First-principles data

Zr$_{2}$NiSi$_{3}$ (Fmmm, no. 69) by r²SCAN => lattice constant a 7.398 Å, lattice constant b 7.700 Å, lattice constant c 13.34 Å, ρ 5.691 g/cm3, mean nearest-neighbour distance 2.389 Å
AlBN$_{2}$ (P$\bar{4}$m2, no. 115), -3% biaxial strain in the (110) plane by PBEsol (remark: without LO-TO splitting) => highest-frequency Γ mode without LO–TO splitting 1088 cm^-1
LiCa$_{2}$AgCl$_{6}$ (R3, no. 146), +2% biaxial strain in the (0001) plane by HSE06 => ε$_{zz}$ (z normal to the (0001) plane) -2.059 %
C$_{6}$H$_{10}$Br$_{2}$N$_{2}$Pt (P2$_{1}$/c, no. 14), at 4 GPa by rVV10 => cell volume per atom 9.7 Å^3/atom; vs measured: C6H10Br2N2Pt (P21/c) at ambient pressure: volume = 12.18 Å³/atom (190 K, diffraction)
Ca$_{3}$YNP$_{2}$ (Immm, no. 71), on the lattice of Ca3LaNP2 by PBEsol => calculated E$_{g}$ (direct) 0.895 eV
Ca$_{3}$In$_{4}$Al$_{2}$ (C2/m, no. 12) by PBEsol => cell volume per atom 24.5 Å^3/atom
MgZn$_{4}$Se$_{2}$Te$_{3}$ (R3m, no. 160) by r²SCAN => electron effective mass 0.14 m0
CmSi2 (I41/amd) by WC => net magnetization 2.09 μB per atom
IrPdGe$_{2}$Si$_{2}$ (R$\bar{3}$m, no. 166) by PBEsol => ΔH$_{f}$ -0.30 eV/atom
BaIrPtO$_{6}$ (P312, no. 149), +1% biaxial strain in the (0001) plane by LDA => density of states within about 0.2 eV of the Fermi energy 0.647 states/eV per atom, spin polarisation near the Fermi level -5.61 %, maximum local spin moment 0.723 Bohr magnetons
Zr$_{4}$Ir$_{4}$Si$_{3}$Ge (Pm, no. 6), -1.5% uniaxial strain along [100] by HSE06 => cell volume per atom 16.0 Å^3/atom
LaFe$_{12}$ (I4/mmm, no. 139) by PET-OMat-S (machine-learned potential) => cell volume per atom 13.3 Å^3/atom
Mg$_{2}$SnHg$_{2}$S$_{5}$ (R3m, no. 160), at 4 GPa by r²SCAN => volume change -4.733 %
Sc4S (Cmce) by SevenNet-0 (machine-learned potential) => minimum optical phonon frequency ω$_{min}$ at the Γ point (imaginary modes negative) 95.95 cm^-1
Co$_{2}$Au$_{3}$In$_{2}$Bi (Pmm2, no. 25) by PBEsol+DMFT => maximum long-time d-shell magnetic moment in the paramagnetic phase 1.138 Bohr magnetons, maximum instantaneous local moment of a d shell 1.659 Bohr magnetons, effective mass enhancement 3.328
Hf3Zr6Ti3Fe2Se4 (P31m), at 6 GPa by HSE06 => density of states within about 0.4 eV of the Fermi energy 0.464 states/eV per atom
GaB2NP2 (P3m1) by r²SCAN => v$_{t}$ (polycrystal) 5.990 km s⁻¹, Debye temperature from elastic constants 863.2 K
KAlTe$_{2}$ (I4/mcm, no. 140) by PBEsol => cell volume per atom 31.2 Å^3/atom
BiAs$_{7}$S$_{12}$ (Pm, no. 6), -1.6% biaxial strain in the (010) plane by r2SCAN+D3(BJ) => cell volume per atom 21.8 Å^3/atom
FrKNaSb (P$\bar{3}$m1, no. 164) by PET-MAD-S 1.6+D3(BJ) (machine-learned potential) => ΔH$_{f}$ -0.55 eV/atom
CdHg$_{2}$S$_{2}$Se (Cmc2$_{1}$, no. 36) by GAM => ΔH$_{f}$ -0.17 eV/atom
Sr$_{2}$Ni$_{4}$Si$_{3}$ (I$\bar{4}$m2, no. 119) by OFR2 => spin polarisation near the Fermi level -12.97 %, maximum local spin moment 0.377 Bohr magnetons
CrMo$_{3}$C$_{2}$N$_{2}$ (P3m1, no. 156) by HSE06 => calculated E$_{g}$ 0.00 eV
NiCo$_{2}$Cu$_{2}$Al (Imm2, no. 44) by r²SCAN => calculated E$_{g}$ 0.00 eV
Co$_{4}$Pd$_{3}$Ni (Immm, no. 71) by SevenNet-l3i5 (machine-learned potential) => G$_{H}$ 60.98 GPa, polycrystalline Young's modulus (Hill) 165.2 GPa, Voigt-Reuss-Hill Poisson ratio ν$_{VRH}$ 0.354, longitudinal sound speed in the polycrystalline material 5.180 km s⁻¹, v$_{t}$ (polycrystal) 2.460 km s⁻¹, Debye temperature from elastic constants 353.7 K
VSn (P6/mmm, no. 191), +1% biaxial strain in the (10-10) plane by r²SCAN => cell volume per atom 20.0 Å^3/atom
ScTiTa$_{2}$O$_{8}$ (P2, no. 3) by r²SCAN => cell volume per atom 11.5 Å^3/atom
WNi$_{7}$ (Fm$\bar{3}$m, no. 225) by OFR2 (remark: doubtful: it includes the strain energy of another functional's geometry) => ΔH$_{f}$ 0.02 eV/atom
Cd5ZnSTe5 (Pmm2) by Stillinger-Weber (force field) => cell volume per atom 31.4 Å^3/atom
RbZn$_{4}$As$_{3}$ (P4/mmm, no. 123), +1% biaxial strain in the (001) plane, other dimensions held by MACE-MPA-0 (machine-learned potential) => minimum optical phonon frequency ω$_{min}$ at the Γ point (imaginary modes negative) 37.30 cm^-1
CoPt$_{2}$Ni$_{9}$ (P$\bar{3}$m1, no. 164), +0.5% biaxial strain in the (0001) plane by PBEsol => net magnetization 0.68 μB per atom
Fe$_{5}$Hg (Cmmm, no. 65) by LDA => net magnetization 2.13 μB per atom